tetragonal TiH2: calculated and measured properties

Volume. Calculations give 7.184 Å³/atom with DFT-PBE, 7.645 Å³/atom with vdW-DF2, 7.103 Å³/atom with rev-vdW-DF2, 7.349 Å³/atom with RPBE, 7.329 Å³/atom with revPBE, 7.1 Å³/atom with DFT-r2SCAN, 6.951 Å³/atom with PET-OMAD-S (machine-learned potential), 6.959 Å³/atom with DFT-PBEsol, 7.187 Å³/atom with PET-OMat-S (machine-learned potential), 7.05 Å³/atom with r2SCAN+rVV10, 7.176 Å³/atom with SevenNet-l3i5 (machine-learned potential), 6.807 Å³/atom with DFT (LDA), 7.286 Å³/atom with LAK and 7.15 Å³/atom with the RPA on the volume (on r2SCAN's orbitals). In the lab it is 7.25 Å³/atom (diffraction).

Formation energy. Calculations give -0.49 eV/atom with SevenNet-l3i5 (machine-learned potential), -0.45 eV/atom with the RPA on formation and cohesion (on PBE's orbitals), -0.569 eV/atom with r2SCAN+rVV10, -0.494 eV/atom with DFT-PBE, -0.596 eV/atom with PET-OMAD-S (machine-learned potential), -0.596 eV/atom with DFT-PBEsol, -0.493 eV/atom with LAK, -0.526 eV/atom with rev-vdW-DF2, -0.544 eV/atom with DFT-r2SCAN and -0.508 eV/atom with PET-OMat-S (machine-learned potential). In the lab it is -144.3 kJ/mol, or -0.4985 eV/atom (formation enthalpy, 298.15 K) and -144 kJ/mol, or -0.499 eV per atom (formation enthalpy, the most negative of five values that differ by 15%).

Lattice constant a. Calculations give 3.2 Å with DFT-r2SCAN, 3.177 Å with DFT-PBEsol and 3.202 Å with DFT-PBE. In the lab it is 3.2 Å (80 K), 3.163 Å and 3.193 Å (diffraction).